DFT results

Crystal	Space group	System	Method	Remark	Result	measured
TiSnS2Se2	Cm	sheet, 2 layers	r²SCAN+D3(BJ)	-	near-Fermi-level density of states (DOS, window half-width ≈ 0.2 eV) 0.185 states/eV per atom	-
CrFeCoZn	F-43m	(110) surface, 4.1 Å film	MACE-MPA-0 (machine-learned potential)	-	surface energy 1.4 J/m^2	-
cubic Cs₂ZrI₆	-	(111) surface, 20.0 Å thick layer	PBEsol	-	average nearest-neighbour interatomic distance 3.103 Å; film thickness (nucleus to nucleus) 16.64 Å; shortest nearest-neighbor distance 2.833 Å	-
Ga₄NP₃	P4̄m2, no. 115	neutral P-on-N antisite defect, 32-atom supercell, referenced to the pure elements	PET-OMat-S (machine-learned potential)	-	formation energy E_f -0.8 eV	-
KBe₂BO₃F₂	R32, no. 155	neutral vacancy on the F sublattice, 36-atom supercell, referenced to the pure elements	SevenNet-l3i5 (machine-learned potential)	-	formation energy E_f 5.5 eV	-
CuAl2-type AgIn₂	-	(101) surface, 6.7 Å thick layer	PBEsol	-	E_vac − EF 4.1 eV	-
Ga₂Te₅	I4/m, no. 87	(100) surface, 11.8 Å thick layer	HSE06@PBE	-	theoretical energy gap 1.7 eV	Ga2Te5 (I4/m): smallest direct gap 1.36 eV (film, optical absorption corrected for scattering)
MgCd2Te2S	Imm2	-	PBEsol	doubtful: it relaxed to a cell whose proportions differ from the given one's by over 8%	mean atomic volume 30 Å³ per atom	-
MoNbN₂	P6̄m2, no. 187	neutral Nb-on-Mo antisite defect, 36-site supercell	PBEsol	-	near-Fermi-level density of states (DOS, window half-width ≈ 0.4 eV) 0.407 states/eV per atom	-
RhCo2	P-3m1	(10-10) surface, 9.0 Å film	PBE	-	E_vac − EF 4.6 eV	-
Ga2AlP2Sb	I-4m2	(100) surface, 8.1 Å film	PBEsol	-	electron affinity χ 4.2 eV	-
Janus SnSSe	P3m1	sheet, 1 layer	HSE06@PBE	-	theoretical energy gap 1.6 eV	SnSSe (alloy, P-3m1): band gap 1.59 eV (nanostructure, diffuse reflectance)
KI	-	thin (001)-oriented layer, thickness ≈ 11 Å	PBEsol	-	electron affinity χ 1.9 eV	-
ordered CdS₀.₅Se₀.₅	R3̄m, no. 166	-	PW91	-	theoretical energy gap 0.0 eV	-
HfZr2SnO8	I-4	-	PW91	-	electron effective mass 0.94 m_0	-
GeSSe	P3m1, no. 156	I substituting for S, 1-in-9 replacement	PBE+D3(BJ)	-	a 3.538 Å; unit cell dimension c 6.060 Å; average nearest-neighbor distance at the 3-coordinate dopant site 2.910 Å; relative change in volume per atom 5.363 %	-
2H-GaSb	-	-	r²SCAN	-	theoretical energy gap 0.4 eV	GaSb (P63mc): band gap 0.84 eV (nanostructure, monochromated valence EELS onset)
GeBi2Te4	R-3m	sheet, 2 layers	rev-vdW-DF2	-	E_vac − E_VBM 5.0 eV	-
L12 Pd₃Fe	-	-	PBE	-	net magnetic moment μ 1.0 μB per atom	saturation moment per atom 1 μB (Cu3Au type, approximate value)
hexagonal close-packed Zr	-	(0001) surface, 7.8 Å thick layer	PBEsol	doubtful: it includes the strain energy of another functional's geometry	surface energy 1.8 J/m^2	Zr (α (hcp), P63/mmc): mean surface energy 1.9 J/m²
CsRbZn2Br6	P-6m2	-	HSE06@PBE	-	theoretical energy gap 4.4 eV	-
TaNb3O10	Pm	-	PBE	-	electron effective mass 1.17 m_0	-
ZnSiN2	R3m	neutral Si vacancy, 28-atom cell	PBEsol	-	maximum host-atom displacement 0.515 Å	-
chalcopyrite MgSiAs₂	I4̄2d, no. 122	(110) surface, 6.3 Å thick layer	HSEsol	-	E_vac − E_VBM 5.6 eV	-
Si₄CGe₃	Amm2, no. 38	neutral interstitial H atom, 32-atom supercell, referenced to the pure elements	PBEsol	-	formation energy E_f -1.3 eV	-
In₈Te₂Se₅S	Pm, no. 6	-	PBE+D3(BJ)	-	a 9.639 Å; unit-cell parameter b 4.099 Å; unit cell dimension c 12.67 Å; mass per unit volume 5.445 g cm⁻³; average nearest-neighbour interatomic distance 2.665 Å; angle between the a and c axes of the conventional cell 102.7 degrees	-
ZrTa4C5	R-3m	-	PET-OMAD-S (machine-learned potential)	-	G_Hill 163.1 GPa; modulus of elasticity (Hill average) 411.5 GPa; stiffness matrix element C11 494.4 GPa; stiffness matrix element C12 161.6 GPa; stiffness matrix element C13 207.3 GPa; stiffness matrix element C33 442.6 GPa	Ta0.8Zr0.2C (alloy, Fm-3m): Young's modulus 520 GPa (nanoindentation); ZrTa4C5 (Fm-3m): shear modulus 178 GPa (298 K, about 91% dense)
B₂NP	R3m, no. 160	Ge substituting for P, 1-in-7 replacement	LDA	-	substitution energy E_sub 2.5 eV	-
CdZnSSe	R3m	(11-20) surface, 10.0 Å film	Stillinger-Weber (force field)	-	surface energy 0.8 J/m^2	-
hexagonal Na₃Sb	P6₃/mmc, no. 194	(0001) surface, 14.2 Å thick layer	PBE	-	E_vac − E_VBM 2.9 eV	Na3Sb (P63/mmc): ionisation energy 3.1 eV (film, effective photoemission threshold of photocathode)
SnPbSe₂	P4/mmm, no. 123	-	PBEsol	-	mass per unit volume 7.317 g cm⁻³; average nearest-neighbour interatomic distance 3.016 Å; mean Sn–neighbor distance (6 nearest neighbors) 3.017 Å; mean Pb–neighbor distance (6 nearest neighbors) 3.017 Å	-
CaPd₂Si₂	I4/mmm, no. 139	(100) surface, 6.2 Å thick layer	PBEsol	-	average nearest-neighbour interatomic distance 2.515 Å; film thickness (nucleus to nucleus) 4.327 Å; shortest nearest-neighbor distance 2.336 Å	-